First-principles data

HISS predicts that trigonal La3STe2 (P-3m1) has a volume of 30.7 Å³/atom.

LDA predicts that trigonal HgMg3SeTe3 (P3m1) has a volume of 31.6 Å³/atom.

r2SCAN predicts that tetragonal Ag3In2Zn (P4/mmm) has a volume of 18.8 Å³/atom.

r2SCAN predicts that tetragonal Ga2PdSrZn (I-4m2) has a volume of 20.2 Å³/atom.

HISS gives orthorhombic BiGaS4 (Cmmm) (remark: doubtful: it relaxed to a cell whose proportions differ from the given one's by over 8%) a volume of 22.7 Å³/atom.

PBEsol gives monoclinic NbO7Sc2Si (Cm) a volume of 12.6 Å³/atom.

SevenNet-l3i5 (machine-learned potential) gives tetragonal Ni8Sn (I4/mmm) (+1.5% biaxial strain in the (001) plane) a volume of 11.9 Å³/atom.

HSE06 predicts that triclinic As2Ba3N8O6P4 (P-1) has a volume of 13.8 Å³/atom.

MACE-MPA-0 (machine-learned potential) predicts that cubic RhTa3 (Pm-3n) has a volume of 16.9 Å³/atom.

BLYP gives CdPtSn2O6 (Cmmm) a volume of 13.9 Å³/atom.

r2SCAN predicts that PNO (I212121) (+1.6% uniaxial strain along [100]) has a volume of 12.6 Å³/atom.

MACE-MPA-0 (machine-learned potential) predicts that tetragonal CuLaN (P42/mmc) has a volume of 16.9 Å³/atom.

PBEsol predicts that rhombohedral Mg2Pb3S5 (R-3m) (+1% uniaxial strain along [1-100]) has a volume of 22.4 Å³/atom.

r2SCAN+D3(BJ) gives monoclinic AsBa4BrClRh (P2/m) a volume of 35.2 Å³/atom.

HSE06 gives In4AsP3 (Pm-3m) (-2% uniaxial strain along [110]) a volume of 21.0 Å³/atom.

r2SCAN predicts that rhombohedral sodium lutetium sulfide (R-3m) (-3% biaxial strain in the (0001) plane) has a volume of 20.7 Å³/atom. Measurements on unstrained NaLuS2 (R-3m) find a volume of 21.69 Å³/atom (300 K, diffraction).

r2SCAN predicts that monoclinic Hf6MoSi4V (C2/m) has a volume of 17.3 Å³/atom.

HSE06 gives β-tungstia (Pbcn) (-0.5% uniaxial strain along [100]) (remark: doubtful: the cells may differ in a second way, such as a distortion that only some of them made, so their differences needn't come from the stated change) a volume of 13.9 Å³/atom. When unstrained WO3 (P21/c) is measured, the volume is 13.22 Å³/atom (diffraction).

PBEsol predicts that CaCrF6 (R-3m) has a volume of 11.5 Å³/atom. In the lab, CaCrF6 (R-3) shows a volume of 14.54 Å³/atom (diffraction).

PET-OMAD-S (machine-learned potential) gives tetragonal AlIn2MgSr (I-4m2) a volume of 25.7 Å³/atom.

HSE06 gives triclinic In3PTe4Zn (P1) a volume of 32.2 Å³/atom.

HSE06 gives hexagonal Ni2TeY2 (P-6m2) a volume of 22.2 Å³/atom.

AM05 predicts that cubic caesium potassium antimonide (-3% biaxial strain in the (001) plane) has a volume of 39.3 Å³/atom.

optPBE-vdW predicts that orthorhombic ordered PbSe0.5Te0.5 (Pmm2) has a volume of 33.7 Å³/atom.